Computed values

Within hybrid DFT (HSE06), natisite-type Li$_2$TiGeO$_5$ (r²SCAN-relaxed geometry) (remark: on the structure from r²SCAN) is found to have a high-frequency dielectric constant of 3.31.

Measurements on LaPO4 (P21/c) find a shear modulus of 51 GPa (polycrystal), a Young's modulus of 140 GPa (monazite) and a Poisson's ratio of 0.28 (monazite). Within optB86b-vdW, LaPO$_4$ in No. 14 is found to have a modulus of elasticity in shear (isotropic) of 52.8 GPa, an isotropic Young's modulus of 137 GPa, an isotropic Poisson ratio ν of 0.300, a stiffness matrix element C11 of 246 GPa, a stiffness matrix element C12 of 70.6 GPa and a stiffness matrix element C13 of 68.3 GPa.